Simulation summary

Experimentally, SnSe (orthorhombic distorted rock salt) has a band gap of 0.9 eV (300 K, indirect). rev-vdW-DF2 gives beta-SnSe in Cmcm (remark: doubtful: the k-points may have missed a band edge, or a crossing of bands) a calculated bandgap of 0.3 eV.
DFT-r2SCAN predicts that LuTaO<sub>4</sub> (lutetium orthotantalate) in I-4m2, #119 (remark: doubtful: it includes the strain energy of another functional's geometry) has a formation energy of -3.6 eV per atom.
DFT-PBE predicts that HfZr3O8 in P-4m2 (+1.6% uniaxial strain along [110]) has a calculated bandgap of 4.0 eV.
SevenNet-0 (machine-learned potential) predicts that ordered Hf<sub>0.25</sub>Zr<sub>0.75</sub>S<sub>2</sub> in P-4m2, #115 has a frequency of the lowest Γ-point optical mode (negative values denote imaginary frequencies) of 26.22 cm-1.
DFT-HSE06 gives Ca<sub>2</sub>SnTiO<sub>6</sub> in Pmm2, #25 a calculated bandgap of 4.2 eV.
r2SCAN+D3(BJ) gives NbReS2Te2 in Pmn21 (+1.2% biaxial strain in the (001) plane) an average volume per atom of 23 Å^3/atom.
MACE-MPA-0 (machine-learned potential) gives MgCo<sub>6</sub>Ge<sub>3</sub>Si<sub>3</sub> in P-6m2, #187 (at 3 gigapascals) an average volume per atom of 12 Å^3/atom.
In the lab, BiScO3 (C2) shows a volume of 13.73 Å³/atom (diffraction). DFT-PBEsol predicts that BiScO<sub>3</sub> (bismuth scandium oxide) in Pm-3m, #221 has an average volume per atom of 13 Å^3/atom.